Computed values

Within r2SCAN, BaRu2Ge2 [Fddd] (-1.5% biaxial strain in the (010) plane) is found to have a density of states within about 0.2 eV of the Fermi energy of 0.270 states/eV per atom, a strain energy of 5.864 meV atom⁻¹ and a mean biaxial stress (tension positive) of -2.852 GPa.

Ti<sub>2</sub>GaSi [P6<sub>3</sub>/mmc] was studied in r2SCAN, where its density of states within about 0.2 eV of the Fermi energy equals 0.551 states/eV per atom.

As measured, RbCo2Se2 (I4/mmm) has an ordered moment of 0.59 μB (single crystal, for Co, SQUID-VSM magnetisation). RbCo2Se2 [I4/mmm] was studied in PBEsol, where its density of states within about 0.2 eV of the Fermi energy equals 0.812 states/eV per atom, its spin polarisation near the Fermi level equals 34.32 %, its highest spin magnetic moment among all atomic sites equals 0.783 μB, its magnetocrystalline anisotropy energy (MAE, easy axis positive) equals -0.216 meV atom⁻¹, its uniaxial magnetocrystalline anisotropy constant K<sub>u</sub> (positive for easy axis) equals -1.746 MJ/m³ and its m<sub>L</sub> (most magnetic element) equals 0.019 μB.

CoNi2In4 [R-3m] was studied in r2SCAN, where its density of states within about 0.2 eV of the Fermi energy equals 0.584 states/eV per atom, its spin polarisation near the Fermi level equals -17.21 % and its highest spin magnetic moment among all atomic sites equals 1.895 μB.

Within vdW-DF, SrCd<sub>5</sub>Bi<sub>4</sub> [P-3m1] (+1% axial strain along [11-20] at fixed cross-section) is found to have a density of states within about 0.2 eV of the Fermi energy of 0.273 states/eV per atom.

Within HSE06, Y<sub>2</sub>TiCu<sub>6</sub> [P6/mmm] (remark: doubtful) is found to have a density of states within about 0.2 eV of the Fermi energy of 0.736 states/eV per atom.

Within HSE06, Ni<sub>2</sub>AgCu<sub>5</sub> [Pmm2] (uniaxial strain ∥ [100]: -1%) is found to have a density of states within about 0.2 eV of the Fermi energy of 0.310 states/eV per atom, a strain energy of 0.538 meV atom⁻¹ and a σ (uniaxial, tension positive) of -1.323 GPa.

Within MS2, Cr3Ir [Pm-3n] (at 5 GPa) is found to have a density of states within about 0.2 eV of the Fermi energy of 1.328 states/eV per atom.

Ti<sub>5</sub>Ni<sub>3</sub> [P4/mmm] ((001) plane strained biaxially by -1.2%) was studied in r2SCAN, where its density of states within about 0.2 eV of the Fermi energy equals 0.970 states/eV per atom, its strain energy equals 2.288 meV atom⁻¹ and its mean biaxial stress (tension positive) equals -1.832 GPa.

Al3Cu4 [I4/mmm] (+1% uniaxial strain along [001]) was studied in AM05, where its density of states within about 0.2 eV of the Fermi energy equals 0.194 states/eV per atom.

Within r²SCAN+SOC, Hf<sub>4</sub>Mo [Fmmm] is found to have a density of states within about 0.2 eV of the Fermi energy of 1.401 states/eV per atom.

Pb3SeTe2 [Cmmm] (at 2 GPa) was studied in PBEsol, where its density of states within about 0.2 eV of the Fermi energy equals 0.565 states/eV per atom.

NiAg<sub>3</sub> [I4/mmm] was studied in revTPSS (remark: doubtful: the average over energy may be far from the value at the Fermi level itself, and can even change the other way), where its density of states within about 0.2 eV of the Fermi energy equals 0.519 states/eV per atom.

1T-vanadium ditelluride [P-3m1] (uniaxial strain ∥ [0001]: -0.5%) was studied in rev-vdW-DF2, where its density of states within about 0.2 eV of the Fermi energy equals 0.744 states/eV per atom, its mean Fermi velocity ⟨v<sub>F</sub>⟩ equals 2.849 10⁵ m/s, its spin polarisation near the Fermi level equals 7.56 %, its highest spin magnetic moment among all atomic sites equals 0.793 μB, its m<sub>L</sub> (most magnetic element) equals -0.010 μB and its strain energy equals 0.046 meV atom⁻¹.

NbNi<sub>7</sub> [P-6m2] was studied in GAM, where its density of states within about 0.2 eV of the Fermi energy equals 1.414 states/eV per atom.

LaAlSe<sub>3</sub> [Pm-3m] was studied in r²SCAN+D3(BJ), where its density of states within about 0.2 eV of the Fermi energy equals 0.145 states/eV per atom.

IrSn [P2<sub>1</sub>/c] was studied in r2SCAN, where its density of states within about 0.2 eV of the Fermi energy equals 0.143 states/eV per atom.

Sr<sub>2</sub>FeIr<sub>4</sub>Ge<sub>3</sub> [P-4m2] (uniaxial strain ∥ [110]: -0.75%) was studied in r2SCAN, where its density of states within about 0.2 eV of the Fermi energy equals 0.485 states/eV per atom, its spin polarisation near the Fermi level equals -27.95 %, its highest spin magnetic moment among all atomic sites equals 3.243 μB, its strain energy equals 0.549 meV atom⁻¹ and its σ (uniaxial, tension positive) equals -1.217 GPa.

FeCuSi [P63/mmc] was studied in r2SCAN (remark: not the ground state), where its density of states within about 0.2 eV of the Fermi energy equals 0.641 states/eV per atom, its spin polarisation near the Fermi level equals -59.38 % and its highest spin magnetic moment among all atomic sites equals 2.364 μB.

Within PBEsol, LaAg<sub>2</sub>GeSb [P4/nmm] (remark: doubtful) is found to have a density of states within about 0.2 eV of the Fermi energy of 0.154 states/eV per atom.

Within r2SCAN, FeIn2 [Fddd] (remark: not the ground state) is found to have a density of states within about 0.2 eV of the Fermi energy of 0.588 states/eV per atom, a spin polarisation near the Fermi level of -38.54 % and a highest spin magnetic moment among all atomic sites of 2.653 μB.

Ni<sub>5</sub>Si [P-62m] was studied in vdW-DF-C09, where its density of states within about 0.2 eV of the Fermi energy equals 1.254 states/eV per atom.

ordered Mg<sub>1.5</sub>Hg<sub>0.5</sub>Au [P4/mmm] (lattice fixed to that of Mg<sub>3</sub>IrAu<sub>2</sub>) was studied in r2SCAN, where its density of states within about 0.2 eV of the Fermi energy equals 0.238 states/eV per atom.

NbZrSTe<sub>3</sub> [P3m1] was studied in HSE06, where its density of states within about 0.2 eV of the Fermi energy equals 0.562 states/eV per atom.

K2FeRuO6 [R3m] (-0.5% uniaxial strain along [0001]) was studied in r2SCAN, where its density of states within about 0.2 eV of the Fermi energy equals 0.161 states/eV per atom, its spin polarisation near the Fermi level equals 14.84 %, its highest spin magnetic moment among all atomic sites equals 1.707 μB, its strain energy equals 0.154 meV atom⁻¹ and its σ (uniaxial, tension positive) equals -0.365 GPa.

Within PBEsol, V<sub>5</sub>Mo<sub>3</sub> [P4/mmm] (uniaxial strain ∥ [001]: +2.4%) is found to have a density of states within about 0.2 eV of the Fermi energy of 1.023 states/eV per atom, a strain energy of 5.887 meV atom⁻¹ and a σ (uniaxial, tension positive) of 5.802 GPa.

Sr4N4ClF [C2] was studied in SCAN+rVV10, where its density of states within about 0.2 eV of the Fermi energy equals 0.363 states/eV per atom.

Within optPBE-vdW, In6GaBi [P4/mmm] (-1.5% biaxial strain in the (100) plane) is found to have a density of states within about 0.2 eV of the Fermi energy of 0.486 states/eV per atom.

Within PBEsol, Hf<sub>2</sub>TiNiSi<sub>4</sub> [Pmm2] is found to have a density of states within about 0.2 eV of the Fermi energy of 0.481 states/eV per atom.

tetragonal tin monoxide was studied in HSE06+D3(BJ), where its density of states within about 0.2 eV of the Fermi energy equals 0.034 states/eV per atom.

YPd [Cmcm] was studied in PBEsol, where its density of states within about 0.2 eV of the Fermi energy equals 0.664 states/eV per atom, its mean Fermi velocity ⟨v<sub>F</sub>⟩ equals 4.818 10⁵ m/s, its G<sub>H</sub> equals 30.08 GPa, its modulus of elasticity (Hill average) equals 81.39 GPa, its Poisson's ratio (Voigt–Reuss–Hill average) equals 0.353 and its longitudinal wave speed c<sub>L</sub> in a polycrystal equals 4.193 km/s.

MnP-type PdGe [Pnma] was studied in WC, where its density of states within about 0.2 eV of the Fermi energy equals 0.254 states/eV per atom.